DFT results

Formula & Symmetry & Method & Calculated band-gap energy [eV] & measured \\
\hline
K3Tl4Te4 & Immm & r²SCAN & 0.00 & - \\
Hg$_{3}$Te$_{2}$Br$_{2}$ & I2$_{1}$3 & HSE06 & 2.55 & band gap = 2.7 eV (cubic) \\
Cu$_{4}$HfTe$_{4}$ & I$\bar{4}$2m & DD-RSH-CAM with spin-orbit coupling & 2.16 & - \\
L12 TiPd$_{3}$ & Pm$\bar{3}$m & r²SCAN & 0.00 & - \\
ZnBe$_{3}$Te$_{4}$ & P$\bar{4}$3m & HSE06 & 2.70 & - \\
CsBeSbSe$_{3}$ & Cmc2$_{1}$ & r2SCAN+rVV10 & 0.88 & - \\
pseudowollastonite-type BaGeO$_{3}$ & - & HSE06 & 5.42 & - \\
half-Heusler HfPdSn & - & HSE06 & 0.57 & - \\
Sr$_{5}$ZrTi$_{4}$O$_{15}$ & R$\bar{3}$m & r2SCAN+rVV10 & 2.45 & SrTi0.8Zr0.2O3 (alloy, Pm-3m): band gap = 3.19 eV (nanostructure, UV-visible absorption onset) \\
Mg$_{2}$ZnSe$_{2}$S & Cc & DD-RSH-CAM with spin-orbit coupling & 4.17 & - \\
Cu$_{2}$GeTeSe$_{2}$ & Cmc2$_{1}$ & HSE06 & 0.72 & - \\
TaNbO2N2 & P21 & DD-r2SCANH with spin-orbit coupling & 2.90 & - \\